Simulation summary

Calculations on Ba3O9PbTa2 [#164] with HSE06@PBE yield a calculated energy gap of 3.9 eV.
Calculations on GeN4Si2 [#160] (uniaxial strain ε = -3% along [0001]) with DFT (PBE) yield a length of lattice vector a of 5.642 Å, a c of 13.43 Å, a density of 4.975 g/cc, an average nearest-neighbor distance ⟨dNN⟩ of 1.844 Å, a shortest Si nearest-neighbour distance of 1.789 Å and a longest Si bond length in the first coordination shell of 1.935 Å.
With DFT (PBE), we obtain for TiTaAl4 [Amm2] a DOS near EF (about ±0.2 eV) of 0.427 states/eV per atom.
With DFT (r2SCAN), we obtain for Al2O4Zn [#227] (lattice parameters set to ZnGa2O4 values) an isotropic Poisson ratio (VRH) of 0.218, an isotropic aggregate VP of 8.047 km/s, a polycrystalline transverse sound velocity of 4.832 km/s and a Debye temperature from elastic constants of 730.7 K.
Calculations on MoSeTe [#187] with DFT-LDA (remark: doubtful) yield a hole effective mass mh* harmonically averaged over directions of 0.948 m_0.
Calculations on ordered PbS0.2Te0.8 [#139] ((001) in-plane biaxial strain of +0.75%) with DFT (PBE) yield an out-of-plane strain normal to (001) of -0.113 %.
With DFT (PBE), we obtain for ordered Cd0.8Hg0.2S0.4Te0.6 [#8] ((100) in-plane biaxial strain of +2%) an atomic volume of 33 Å³ per atom.
Calculations on FeNi [#227] with SevenNet-0 (machine-learned potential) yield a total-energy difference E − E(ordered R-3m) of -4.487 meV per atom.
Calculations on LaO3Y [#156] (under an applied pressure of 7.5 GPa) with DFT (PBEsol) yield a length of lattice vector a of 3.742 Å, a c of 5.722 Å, a density of 6.601 g/cc, an average nearest-neighbor distance ⟨dNN⟩ of 2.279 Å, a shortest Y nearest-neighbour distance of 2.174 Å and a longest Y bond length in the first coordination shell of 2.207 Å.
With PET-OMAD-S+D3(BJ) (machine-learned potential), we obtain for AlAsBN [#187] a lowest zone-center optical phonon frequency (negative if imaginary) of -131.6 cm⁻¹.
With DFT (PBEsol), we obtain for Ni5Pd3 [#6] an atomic volume of 12 Å³ per atom.
Calculations on N4TaV3 [#25] with DFT (PBEsol) yield a DOS near EF (about ±0.2 eV) of 0.126 states/eV per atom.
Experimentally, AgAl (R-3m) has a volume of 17.18 Å³/atom (diffraction). With EAM (force field), we obtain for AgAl [#129] an atomic volume of 17 Å³ per atom.
Calculations on Br6Cs2Sn [#225] (lattice parameters set to Cs2SnI6 values) with DFT (PBE) yield an average nearest-neighbor distance ⟨dNN⟩ of 3.023 Å and a d_avg (Br site to first-shell neighbours) of 2.667 Å.
Calculations on C3GeTa4 [#215] with DFT-LDA (remark: without LO-TO splitting) yield a highest phonon wavenumber at q = 0 (without LO–TO splitting) of 700 cm⁻¹.
Calculations on δ-NW [#187] (uniaxially strained by +1.6% along [1-100], zero transverse strain) with SevenNet-0 (machine-learned potential) (remark: without LO-TO splitting) yield a highest phonon wavenumber at q = 0 (without LO–TO splitting) of 298 cm⁻¹.